Calculations on orthorhombic O₆Si₂Sn [C222] (+1.5% (100) biaxial strain) with PW91 yield a calculated band gap of 2.99 eV.

Calculations on monoclinic MoS₂Se₆W₃ [Pm] (uniaxially strained by -1.5% along [010]) with PET-MAD-S 1.6+D3(BJ) (machine-learned potential) yield a volume of 19.9 Å³/atom.

With DFT-PBEsol, we obtain for tetragonal C₂Co₃Mg₂Ni₃ [P4mm] a volume of 10.6 Å³/atom.

With DFT (LDA), we obtain for cinnabar-type HgO (remark: doubtful: it includes the strain energy of another functional's geometry) a formation energy of -0.51 eV/atom. Experimentally, HgO (P3221) has a formation enthalpy of -21.4 kcal/mol (hexagonal, 298 K).

Calculations on Na3SbAs2Br2 [Fmm2] with DFT-HSE06 yield a calculated band gap of 0.00 eV.

With GLLB-SC, we obtain for monoclinic Hf₂Pt₂S₇Se [Cm] a mean electron effective mass of 0.42 m_e.

Calculations on hexagonal BiClTe [P6₃mc] with GW (G0W0@PBEsol) yield a calculated band gap of 1.71 eV. In experiments on BiClTe (P63mc), the band gap is 0.77 eV (an absorption edge that doping may raise slightly, at 5 K, by infrared transmission, on thin flakes).

Calculations on rhombohedral PbRu₄Si₃ [R3] with DFT-r2SCAN yield a formation energy of -0.22 eV/atom.

With DFT (LDA), we obtain for WSSe [R3m] a calculated band gap of 0.80 eV. Measurements on WSSe (R3m) find an optical gap of 1.84 eV (film, 1 layer, photoluminescence band centre).

With PET-OMAD-S (machine-learned potential), we obtain for monoclinic Al₂Ga₂InSb₅ [Cm] (+0.8% (010) biaxial strain) an energy relative to the unstrained cell of 1.117 meV/atom and a mean in-plane stress, positive in tension of 0.760 GPa.

Calculations on monoclinic Ge₂Si₄W₃ [Cm] (external pressure of 4 GPa) with DFT (LDA) yield a calculated band gap of 0.00 eV.

Calculations on monoclinic MnO₆Sr₂Te [C2/m] with DFT-PBE (remark: doubtful: it includes the strain energy of another functional's geometry) yield a formation energy of -2.03 eV/atom.

Calculations on tetragonal Co₂HfSi₂ [I4/mmm] with DFT-PBE yield a density of 8.772 g/cm³, a mean distance to the nearest neighbour of 2.366 Å, a lattice constant a of 3.727 Å, a lattice constant c of 9.607 Å and a mean distance from the Co site to its 4 nearest neighbours of 2.237 Å.

With PBE+U, we obtain for rhombohedral Ba₃FeNiO₆ [R3̄c] a volume of 15.1 Å³/atom.

With DFT-PBE, we obtain for orthorhombic Hf₂NbO₈Sc [Cmm2] a calculated band gap of 2.69 eV.

With PET-MAD-S 1.6 (machine-learned potential), we obtain for cubic AgCl₆CsInRb [F4̄3m] a shear modulus (Hill average) of 13.02 GPa, a Young's modulus (Hill average) of 34.12 GPa, an elastic constant C11 of 51.45 GPa, an elastic constant C12 of 19.12 GPa and an elastic constant C44 of 11.27 GPa.

With HSE06@PBE, we obtain for PbSrHfSnO6 [Pmmm] (at 12 GPa) a calculated smallest direct gap of 4.839 eV.

Calculations on orthorhombic NiPtW₂ [Pmmm] (+1.5% (001) biaxial strain) with DFT-r2SCAN yield a volume of 14.6 Å³/atom.

With PET-OMat-S (machine-learned potential), we obtain for trigonal Si₅Sn [P3m1] (at the lattice parameters of GeSi₅) a shear modulus (Hill average) of 46.07 GPa, a Young's modulus (Hill average) of 120.2 GPa, an elastic constant C11 of 167.0 GPa, an elastic constant C12 of 69.15 GPa, an elastic constant C13 of 64.95 GPa and an elastic constant C33 of 190.6 GPa.

With DFT-r2SCAN, we obtain for LuMn3Fe4O12 [Immm] a net magnetic moment of 0.20 μB/atom.

With DFT-PBEsol, we obtain for 2H-SiC [P63mc] (-1.5% uniaxial strain along [0001], other dimensions held) (remark: without LO-TO splitting) a highest zone-center phonon frequency of 851 cm-1. In experiments on unstrained SiC (3C (zinc blende), F-43m), the highest zone-centre phonon is 797.5 cm⁻¹ (292 K, FTIR reflectance).

With GW (G0W0@PBE), we obtain for rock salt OSr a calculated band gap of 4.89 eV. When it is measured, the band gap is 5.7 eV.

Calculations on trigonal CdMnSSe [P3m1] (antiferromagnetic order between adjacent (101̄0) planes) with DFT-PBE yield a density of 4.535 g/cm³ and a mean distance to the nearest neighbour of 2.465 Å.

With EAM (force field), we obtain for orthorhombic TaTi₃W₄ [Cmmm] a volume of 16.8 Å³/atom.

Calculations on monoclinic Pb₅Se₂Te₃ [C2/m] (-1% (001) biaxial strain) with DFT-PBEsol (remark: doubtful) yield a hole mass (harmonic mean over directions) of 0.101 m_e.

With DFT-PBEsol, we obtain for anatase HfO₂ a calculated smallest direct gap of 4.644 eV. Experiment gives HfO2 (phase not stated) a smallest direct gap of 5.9 eV.

Calculations on PdNiGeSi [Pmn21] (-1% biaxial strain in the (001) plane) with MACE-MPA-0 (machine-learned potential) yield an energy relative to the unstrained cell of 1.718 meV/atom and a mean in-plane stress, positive in tension of -1.959 GPa.

Calculations on Ni3Cu3Sn2 [Amm2] with DFT-PBEsol yield a density of states within about 0.2 eV of the Fermi level of 0.548 states/eV per atom.

Calculations on trigonal CGeSnTa [P3m1] with DFT-PBEsol yield a density of 8.874 g/cm³, a mean distance to the nearest neighbour of 2.208 Å, a lattice constant a of 3.313 Å, a lattice constant c of 7.566 Å and a mean distance from the Ta site to its first shell of neighbours of 2.021 Å.

Calculations on tetragonal O₂SnSr [P4mm] with DFT-PBEsol (remark: doubtful: it includes the strain energy of another functional's geometry) yield a formation energy of -1.99 eV/atom.

Calculations on trigonal Br₈Ca₃Sn [P3m1] with vdW-DF-cx yield a calculated band gap of 2.34 eV.

With MACE-MPA-0 (machine-learned potential), we obtain for SnSi2Ge3 [Imm2] (+1.2% biaxial strain in the (001) plane) an energy relative to the unstrained cell of 1.879 meV/atom and a mean in-plane stress, positive in tension of 1.044 GPa.